Zn3Ga2Se6 (R3) (uniaxial strain ε = +2% along [0001]) was studied in PET-OMAD-S (machine-learned potential), where its cell volume per atom equals 24 Å^3/atom.
Within DFT (PBEsol), TiNbIn2 (P4/mmm) is found to have an elastic tensor component C13 of 94.57 GPa, an elastic tensor component C33 of 185.8 GPa, an elastic tensor component C44 of 89.23 GPa, an unscreened plasma energy averaged over polarisation directions of 4.227 eV, an ab-plane unscreened plasma frequency of 4.295 eV and an unscreened plasma frequency along c of 4.086 eV.
chalcopyrite zinc silicon nitride was studied in PET-OMat-S (machine-learned potential), where its elastic tensor component C44 equals 163.5 GPa, its Hill-averaged Poisson ratio equals 0.248, its longitudinal wave velocity of the polycrystalline aggregate equals 8.451 km s⁻¹, its transverse wave speed cT in a polycrystalline solid equals 4.893 km s⁻¹ and its Debye temperature from elastic wave velocities equals 737.8 K.
Within DFT (PBEsol), GaBN2 (P-4m2) is found to have a Hill-averaged shear modulus GH of 179.9 GPa, a polycrystalline Young's modulus (Hill) of 440.0 GPa, a highest zone-center phonon frequency of the computed cell of 934.8 cm^-1, a Hill-averaged Poisson ratio of 0.223, a longitudinal wave velocity of the polycrystalline aggregate of 9.676 km s⁻¹ and a transverse wave speed cT in a polycrystalline solid of 5.776 km s⁻¹.
Ge5C (P21) (uniaxial strain ε = +3% along [010]) was studied in HISS (remark: doubtful: it relaxed to a cell whose proportions differ from the given one's by over 8%), where its cell volume per atom equals 17 Å^3/atom.
Within r²SCAN+rVV10, TiRh2Al3 (P4/mmm) (-0.75% biaxial strain in the (001) plane) is found to have an average DOS within approximately ±0.2 eV of the Fermi level of 0.388 states/eV per atom, a strain energy of 1.216 meV per atom and an average of the two in-plane principal stresses (tension taken as positive) of -1.751 GPa.
ordered Sn0.5Ge2.5C (R3m) ((0001) biaxial strain, ε = +0.75%) was studied in DFT (r2SCAN) (remark: without LO-TO splitting), where its maximum zone-center phonon frequency (no LO-TO splitting) equals 861 cm^-1.
Within MEAM (force field), α-titanium (uniaxial strain ε = +0.5% along [11-20]) is found to have a cell volume per atom of 18 Å^3/atom. Experimentally, unstrained Ti (P63/mmc) has a volume of 17.64 Å³/atom (diffraction).
Within MS1, Ti2N2O (I4/mmm) is found to have a cell volume per atom of 14 Å^3/atom.
CaHg2Zn2S5 (R3m) was studied in AM05, where its calculated energy gap equals 0.8 eV.
CoIr3Pt8 (C2/m) was studied in DFT (PBEsol), where its formation energy equals 0.0 eV per atom.
Within PET-MAD-S 1.6 (machine-learned potential), YAlF6 (Fm-3m) is found to have a B0 of 96 GPa.
Mo2W3C5 (Amm2) was studied in DFT (PBEsol), where its formation energy equals -0.2 eV per atom.
Within DFT (r2SCAN), Pb4SSe2Te (P4/mmm) ((001) biaxial strain, ε = +0.5%) is found to have a softest optical mode frequency at q = 0 (negative if unstable) of -75.26 cm^-1.
Within hybrid DFT (HSE06), RuAl3 (Cmcm) (on the lattice of NiAl3) is found to have an average DOS within approximately ±0.2 eV of the Fermi level of 0.317 states/eV per atom.
Within rev-vdW-DF2, Ta2NiIrPt2Zn2 (C222) is found to have a calculated energy gap of 0.0 eV.
Within MS-B86bl, scheelite-type scandium vanadate ((001) biaxial strain, ε = +1.5%) is found to have a cell volume per atom of 11 Å^3/atom. In the lab, unstrained ScVO4 (I41/amd) shows a volume of 11.72 Å³/atom (diffraction).
Within PET-OMat-S (machine-learned potential), SrAuZn2Ge (I4mm) is found to have a B0 of 59 GPa.
Within Stillinger-Weber (force field), Zn2HgS3 (I212121) (remark: without LO-TO splitting) is found to have a maximum zone-center phonon frequency (no LO-TO splitting) of 507 cm^-1.
Within hybrid DFT (HSE06), CuPt2Zn (I-4m2) is found to have a cell volume per atom of 14 Å^3/atom.
Re3Sn (Pm-3n) was studied in DFT (r2SCAN), where its calculated density equals 17.58 g/cm3, its ⟨dNN⟩ equals 2.594 angstrom, its unit-cell edge length a equals 5.039 angstrom and its average Re-site bond length (14 nearest neighbors) equals 2.928 angstrom.
TiPt5 (Cmmm) (fixed TiRu5 cell) was studied in MACE-MPA-0 (machine-learned potential) (remark: without LO-TO splitting), where its maximum zone-center phonon frequency (no LO-TO splitting) equals 256 cm^-1.
Hf2TiSnC4 (P3m1) was studied in SCAN+rVV10, where its cell volume per atom equals 15 Å^3/atom.
ordered Ba0.5Sr0.5O2 (Cmmm) ((100) biaxial strain, ε = -0.5%) was studied in hybrid DFT (HSE06), where its calculated direct gap Eg,dir equals 4.208 eV.
In2BNP2 (Cm) (-1.5% uniaxial strain along [001]) was studied in DFT (r2SCAN), where its unit-cell edge length a equals 11.87 angstrom, its b-axis lattice constant equals 3.620 angstrom, its cell parameter along the c axis equals 5.215 angstrom, its calculated density equals 5.143 g/cm3, its ⟨dNN⟩ equals 1.933 angstrom and its shortest In nearest-neighbour distance equals 2.202 angstrom.
Within hybrid DFT (HSE06), Zn2Ga2O5 (R3m) ((10-10) biaxial strain, ε = +3%) is found to have a unit-cell edge length a of 3.134 angstrom, a cell parameter along the c axis of 34.68 angstrom, a calculated density of 5.748 g/cm3, a ⟨dNN⟩ of 1.951 angstrom, a shortest O nearest-neighbour distance of 1.833 angstrom and a d_max from O to its first coordination shell of 2.128 angstrom.
Within optB86b-vdW, LuScSe2 (R3m) is found to have a formation energy of -1.7 eV per atom.
Within DFT-LDA, TaRh (P4/nmm) is found to have a formation energy of -0.4 eV per atom.
SrS2 (strontium disulfide) (C2/c) was studied in PBEsol+D3, where its calculated energy gap equals 1.0 eV. Experimentally, SrS2 (C2/c) has a band gap of 2.47 eV (nanostructure, diffuse reflectance).
Within DFT-LDA, HfSnO4 (Pmmm) is found to have a calculated energy gap of 1.9 eV.
Within MACE-MPA-0 (machine-learned potential), Na2ScO6Cl (R-3) is found to have a B0 of 111 GPa.
Within BEEF-vdW, Ag2HgSnS2Se2 (Fmm2) (ε_biax = +2.4% in the (001) plane, all other strains zero) is found to have a strain energy of 7.798 meV per atom and an average of the two in-plane principal stresses (tension taken as positive) of 1.797 GPa.